DFT results

r2SCAN meta-GGA run on Al₁₂PdSc₃ (space group P4/mmm) finished: nearest neighbours (Al–Al) = 2.75 Å, nearest neighbours (Pd–Al) = 2.75 Å, nearest neighbours (Sc–Al) = 2.87 Å
r2SCAN meta-GGA run on Sn₄Rh₃Sr₂ (space group Fmmm) finished: resistivity times mean free path along worst axis = 30.2 ×10⁻¹⁶ Ω m²
r2SCAN meta-GGA run on ZnPtNiLa (space group R3m) finished: states at the Fermi level = 0.46 per eV per atom
r2SCAN meta-GGA run on YCo2Al2 (space group I4/mmm) finished: nearest neighbours (Co–Al) = 2.34 Å, nearest neighbours (Y–Co) = 3.04 Å
r²SCAN with spin–orbit coupling run on Rb₂CsSbSe₄ (space group I-4) finished: r2SCAN gap with the coupling = 1.96 eV
r2SCAN meta-GGA run on Ru₃NbSc₂ (space group Cmmm) finished: formation energy = -0.62 eV/atom
r²SCAN+rVV10 run on BiCl₂F (space group Immm) finished: electrons per atom (filled shells, F 2p) = 5.6, band centre from the valence band top (filled shells, F 2p) = -3.64 eV
r2SCAN meta-GGA run on Mg₃Se₂S (space group Immm) finished: mean Bader basin volume (Mg) = 5.9 Å³, mean Bader basin volume (Se) = 34.1 Å³, mean Bader basin volume (S) = 31.2 Å³
r²SCAN+rVV10 shifted to the HSE06 gap run on C12H9Ag3As2N2O12 (space group P-1) finished: theoretical onset above band gap = 0.20 eV, onset of direct absorption at 10 per μm = 3.77 eV, direct absorption at 589 nm = 0.00 per μm, efficiency of an ideal solar cell 0.5 μm thick by direct absorption = 11.1 %
r2SCAN meta-GGA run on Ta₃O₈ (space group Pmma) finished: volume = 13.4 Å³/atom [lab value: volume 13.02 Å³/atom (diffraction)]
r2SCAN meta-GGA run on ThCuLiS₃ (space group Cmcm) finished: mean Bader charge (Li) = 0.93 e, mean Bader charge (Cu) = 0.39 e, mean Bader charge (Th) = 2.31 e, mean Bader charge (S) = -1.21 e
r²SCAN+U run on Fe₅O₃F₇ (space group P1) finished: volume = 11.5 Å³/atom
r2SCAN meta-GGA run on Ag₄Y (space group I4/m) finished: reflectance (450 nm) = 56 %, reflectance (550 nm) = 62 %, reflectance (633 nm) = 65 %, reflectance (650 nm) = 65 %
r2SCAN meta-GGA run on B2 YRh (space group Pm-3m) finished: nearest neighbours (Y–Rh) = 2.96 Å
r2SCAN meta-GGA run on ZnPdCoSc (space group F-43m) finished: states at the Fermi level per eV per atom of its element (Sc 3d) = 0.43, states at the Fermi level per eV per atom of its element (Co 3d) = 0.28, states at the Fermi level per eV per atom of its element (Pd 4d) = 0.073, states at the Fermi level per eV per atom of its element (Zn 3d) = 0.007
r²SCAN+U run on ULi₂Rb₃Br₉ (space group P-3m1) finished: theoretical least direct gap = 1.79 eV, theoretical band gap with spin-orbit coupling = 1.37 eV
r2SCAN meta-GGA run on Pt₃Rh₃V₂ (space group P-6m2) finished: log moment slope with log volume = 13.3, hydrostatic bulk modulus = 263 GPa
r2SCAN meta-GGA run on AuRhBaP (space group P4/nmm) finished: permittivity at 633 nm (ε1) = -1.1, permittivity at 633 nm (ε2) = 8.9
r²SCAN+U run on Mn2Ti3W(PO4)6 (space group R3) finished: bulk modulus = 129 GPa
r2SCAN meta-GGA run on RuSbP (space group P2₁/c) finished: mean Bader basin volume (Ru) = 16.6 Å³, mean Bader basin volume (Sb) = 22.2 Å³, mean Bader basin volume (P) = 17.2 Å³
r2SCAN meta-GGA run on Mn2FeAl (space group Pmm2) finished: volume = 13.3 Å³/atom
r2SCAN meta-GGA run on MgSr (space group C2/m) finished: permittivity at 633 nm (ε1) = -9.4, permittivity at 633 nm (ε2) = 7.1
r2SCAN meta-GGA run on Sn2P5O15 (space group Pc) finished: electron mass (at 3° from a) = 10 m_e, electron mass (at 3° from the normal to the ab plane) = 48 m_e
r2SCAN meta-GGA run on PdPt3Sb2 (space group C2/m) finished: states at Fermi level with spin-orbit coupling = 0.34 per eV per atom
r2SCAN meta-GGA run on Ga₃InPd₄La₂ (space group P-4m2) finished: electrons per atom (filled shells, La 5d) = 1.9, band centre from the Fermi level (filled shells, La 5d) = -2.40 eV, electrons per atom (filled shells, La 4f) = 0.2, band centre from the Fermi level (filled shells, La 4f) = -1.81 eV, electrons per atom (filled shells, Pd 4d) = 9.3, band centre from the Fermi level (filled shells, Pd 4d) = -3.37 eV
r2SCAN meta-GGA run on Sc2VCo3 (space group P63/mmc) finished: unscreened plasma energy of free electrons = 2.61 eV, least unscreened plasma energy over polarisations = 2.40 eV, lowest plasmon = 10.38 eV, sunlight absorbed by an opaque piece = 40 %, daylight through a 10 nm film = 16 %, width of hyperbolic range = 0.00 eV
HSE06 hybrid DFT run on BaMg₂B₂O₆ (space group P-1) finished: theoretical least direct gap = 5.75 eV, theoretical band gap with spin-orbit coupling = 5.61 eV
r²SCAN shifted to the HSE06 gap run on CuDy₃SiSe₇ (space group P6₃) finished: refractive index at 589 nm (across c) = 3.03, refractive index at 589 nm (along c) = 2.92
r2SCAN meta-GGA run on RuMn₅ (space group Cmmm) finished: volume = 14.2 Å³/atom
r2SCAN meta-GGA run on Pd₉CaBa₂ (space group R-3m) finished: electrons per atom (filled shells, Ba 5p) = 5.9, band centre from the Fermi level (filled shells, Ba 5p) = -13.20 eV, electrons per atom (filled shells, Pd 4d) = 9.5, band centre from the Fermi level (filled shells, Pd 4d) = -2.36 eV
r²SCAN+rVV10 run on NaC₃H₂O₃N₃·H₂O (space group P-1) finished: hole mass (at 9° from [11−1]) = 12 m_e, hole mass (at 10° from the normal to the bc plane) = 20 m_e, hole mass (at 10° from [011]) = 31 m_e
r²SCAN+rVV10 run on C8H17NSSi (space group P-1) finished: formation energy = -0.12 eV/atom